{"formula": "CrAu8", "sg": "I4/mmm, no. 139", "xc": "PBEsol+DMFT", "calculated bandgap [eV]": 0.00}
{"formula": "PdRuF6", "sg": "R-3, no. 148", "case": "(0001) in-plane biaxial strain of +1%, no out-of-plane cell relaxation", "xc": "r²SCAN", "calculated bandgap [eV]": 0.00}
{"formula": "BeCu2GeS4", "sg": "I-42m, no. 121", "xc": "GGA-PBEsol", "calculated bandgap [eV]": 0.40}
{"formula": "ordered Cd0.5Hg0.5InF5", "sg": "P-1, no. 2", "case": "in the ZnHgIn2F10 lattice", "xc": "DD-r²SCANH", "calculated bandgap [eV]": 6.92}
{"formula": "potassium tantalum oxide", "sg": "Pm-3m, no. 221", "case": "+2.4% strain along [001], no Poisson relaxation", "xc": "GW (G₀W₀@PBE)", "calculated bandgap [eV]": 3.29, "experimental value": "KTaO3 (Pm-3m): band gap 3.6 eV (n-type)"}
{"formula": "Y2VPO8", "sg": "I-4m2, no. 119", "xc": "DD-RSH-CAM", "calculated bandgap [eV]": 6.68}
{"formula": "wolframite-type magnesium molybdate", "case": "ε_biax = -2.4% in the (001) plane", "xc": "HISS", "calculated bandgap [eV]": 4.66, "experimental value": "unstrained MgMoO4 (C2/m): band gap 4.97 eV (single crystal, optical absorption edge)"}
{"formula": "Ti4Ni4In2BiSb", "sg": "I-4, no. 82", "case": "ε_biax = -1.5% in the (001) plane", "xc": "GGA-PBEsol", "calculated bandgap [eV]": 0.41}
{"formula": "ordered Mg0.5Zn1.5LaAl2", "sg": "P-4m2, no. 115", "xc": "DFT-LDA", "calculated bandgap [eV]": 0.00}
{"formula": "HgPbSe2", "sg": "P-4m2, no. 115", "xc": "SCAN", "calculated bandgap [eV]": 0.27}
{"formula": "Mg2Sc2Cu3Zn", "sg": "P-4m2, no. 115", "case": "in the Mg2Sc2Au3Zn lattice", "xc": "HSE", "calculated bandgap [eV]": 0.00}
{"formula": "Mg2CuSi2", "sg": "P4/mbm, no. 127", "xc": "HSE", "calculated bandgap [eV]": 0.00}
{"formula": "MgIn2SnN4", "sg": "I-42m, no. 121", "xc": "GW (G₀W₀@r²SCAN)", "calculated bandgap [eV]": 1.18}
{"formula": "PbB2SiO6", "sg": "R-3, no. 148", "xc": "DD-r²SCANH", "calculated bandgap [eV]": 7.08}
{"formula": "L12 TiNi3", "sg": "Pm-3m, no. 221", "xc": "vdW-DF2", "calculated bandgap [eV]": 0.00}
{"formula": "selenium(VI) oxide", "sg": "P21/c, no. 14", "xc": "DD-PBE0+SOC", "calculated bandgap [eV]": 6.25}
{"formula": "alpha-Zr2N2S", "case": "uniaxial strain ε = -0.8% along [0001]", "xc": "M06-2X", "calculated bandgap [eV]": 3.99, "experimental value": "Zr2N2S (P63/mmc): optical gap 2.9 eV (film, nanostructure, 99 nm, ellipsometry)"}
{"formula": "AgGeSb", "sg": "P213", "xc": "HSE", "calculated bandgap [eV]": 0.00}
{"formula": "trimagnesium dinitride", "sg": "R-3c, no. 167", "xc": "HSE", "calculated bandgap [eV]": 2.31, "experimental value": "Mg3N2 (Ia-3): band gap 2.8 eV"}
{"formula": "TaNb4Mo", "sg": "Cmmm", "case": "+1% uniaxial strain along [100]", "xc": "HSE", "calculated bandgap [eV]": 0.00}
{"formula": "Cu4Sn", "sg": "I4/m, no. 87", "case": "ε_biax = -1.6% in the (001) plane", "xc": "mBEEF", "calculated bandgap [eV]": 0.00}
{"formula": "Al4GeHfO10", "sg": "Amm2", "case": "at 2.5 GPa", "xc": "PBEsol0+SOC", "calculated bandgap [eV]": 6.85}
{"formula": "BaSiP2O8", "sg": "C2/m, no. 12", "case": "at a pressure of 3 GPa", "xc": "GW (G₀W₀@HSE06)", "calculated bandgap [eV]": 8.80}
{"formula": "Ti3Mn3Ir2RhSn3", "sg": "Imm2, no. 44", "xc": "HSE", "calculated bandgap [eV]": 1.02}